DFT results

Formula, Symmetry, Case, Theory, Remark, Result, measured
delafossite CuCoO2, "R-3m, rhombohedral", -, vdW-DF3-opt2, -, calculated E_g 0.57 eV, -
In2AsP, P4/mmm, 1 + 1 superlattice, LDA, -, B_0 78 GPa, -
Os4Ga, I4/m, -, PET-MAD-S 1.6 (machine-learned potential), -, formation enthalpy 0.21 eV atom⁻¹, -
Sc2AgMg, Cmcm, -, r²SCAN, -, formation enthalpy -0.17 eV atom⁻¹, -
ZrTiCl4Br4, "P-1, triclinic", 2/2 superlattice, r2SCAN+D3(BJ), -, formation enthalpy -1.85 eV atom⁻¹, -
Ba2MgCu3P4, "P-4m2, tetragonal", -, PET-OMAD-S (machine-learned potential), -, volume per atom 18.5 A^3/atom, -
Ti2Ni2SiGe, "Pmc2_1, orthorhombic", 4/4 superlattice, HSE06, -, formation enthalpy -0.81 eV atom⁻¹, -
ZrPdPtSiGe, "C222, orthorhombic", 1/1 superlattice, BEEF-vdW, -, reflectance R at λ = 589 nm 50.89 %; refractive index at a wavelength of 589 nm 3.017; Im(ñ) at 589 nm 2.905; refractive index at a wavelength of 193 nm 1.787; Im(ñ) at 193 nm 2.254, -
PbAt2, -, "sheet, parallel bilayer, At-on-Pb stacking", LDA (VWN), -, calculated E_g 1.71 eV, -
WFePt2, "P4/mmm, tetragonal", -, PET-OMat-S (machine-learned potential), -, elastic constant C44 124.1 GPa; Poisson's ratio (Hill) 0.282; isotropic aggregate V_P 4.618 km/s; polycrystalline transverse sound velocity 2.545 km/s; Θ_D (elastic) 343.6 K, -
VWBC, "Pmn2_1, orthorhombic", 1/1 superlattice, PBEsol, -, density of states within about 0.4 eV of the Fermi energy 0.352 states/eV per atom, -
Lu2SbBi, R-3m, -, HSE06, -, volume per atom 29.1 A^3/atom, -
zinc-blende ZnSe, F-43m, -, HSE06, -, volume per atom 23.1 A^3/atom, volume = 22.76 Å³/atom (diffraction)
Ca2Mg2TaNbN6, "C2, monoclinic", 1/1 superlattice, PBEsol, -, formation enthalpy -1.21 eV atom⁻¹, -
magnesium tin nitride, "Cm, monoclinic", -, r²SCAN, -, m_e* 0.15 mₑ, -
HfTiN, P2/m, -, HSE06, -, calculated E_g 0.00 eV, -
In4Bi, P-3m1, -, HSE06, doubtful: it includes the strain energy of another functional's geometry, formation enthalpy 0.04 eV atom⁻¹, -
HfTiAg2, "P2_1/m, monoclinic", 2/2 superlattice, PBEsol, -, volume per atom 17.9 A^3/atom, -
Hf2CrCd, "P4/mmm, tetragonal", -, MACE-MPA-0 (machine-learned potential), -, B_0 87 GPa, -
Cr2Ga, "I4/mmm, tetragonal", -, PET-OMat-S (machine-learned potential), -, B_0 131 GPa, -
In2AlGaN2As2, "Pm, monoclinic", 1/1 superlattice, LDA, -, density of states within about 0.4 eV of the Fermi energy 0.103 states/eV per atom, -
ZrMnZn3Cu, "R3m, rhombohedral", -, SevenNet-l3i5 (machine-learned potential), -, volume per atom 15.0 A^3/atom, -
Y2MoO2, I4/mmm, -, r²SCAN, -, elastic constant C44 29.92 GPa; maximum zone-centre phonon frequency ω_max of the modelled cell 518.6 1/cm; highest spin moment of any atom 3.122 Bohr magnetons; Poisson's ratio (Hill) 0.287; isotropic aggregate V_P 5.035 km/s; polycrystalline transverse sound velocity 2.750 km/s, -
Hf3Zr3Ru4Ir2, P4/mmm, 1 + 1 superlattice, WC, -, calculated E_g 0.00 eV, -
MgTaPtAu, "P4/mmm, tetragonal", 2/2 superlattice, r²SCAN, -, B_0 155 GPa, -
anatase-type ZrO2, I41/amd, -, PBEsol, -, elastic constant C44 16.19 GPa; Poisson's ratio (Hill) 0.406; isotropic aggregate V_P 6.968 km/s; polycrystalline transverse sound velocity 2.771 km/s; Θ_D (elastic) 385.8 K, "ZrO2 (phase not stated): Poisson's ratio = 0.3 (engineering ceramic), longitudinal speed of sound = 7020 m/s (ceramic, sample density 5.70 g/cm3), transverse speed of sound = 3660 m/s (ceramic, sample density 5.70 g/cm3)"
IrGe, "P6_3/mmc, hexagonal", -, HSE06, doubtful: it includes the strain energy of another functional's geometry, formation enthalpy -0.38 eV atom⁻¹, "IrGe (Pnma): formation enthalpy = -66.21 kJ/mol, or -0.3431 eV/atom (direct synthesis calorimetry)"
TiCrMo2C2N2, "P-3m1, trigonal", 2/2 superlattice, r²SCAN, -, density of states within about 0.4 eV of the Fermi energy 0.366 states/eV per atom; spin polarization near E_F -4.68 %; highest spin moment of any atom 0.586 Bohr magnetons, -
MgVIrZn, "F-43m, cubic", -, SG4, -, 50th-percentile optical transition energy 1.206 eV, -
GeSiC, "I-4m2, tetragonal", -, PBEsol, -, formation enthalpy 0.33 eV atom⁻¹, -
Co6AlGa, "P4/mmm, tetragonal", 1/1 superlattice, LDA, -, magnetization M 0.85 μ_B/atom, -
NbNiPd, "Pmmn, orthorhombic", 2/2 superlattice, r²SCAN, -, formation enthalpy -0.30 eV atom⁻¹, -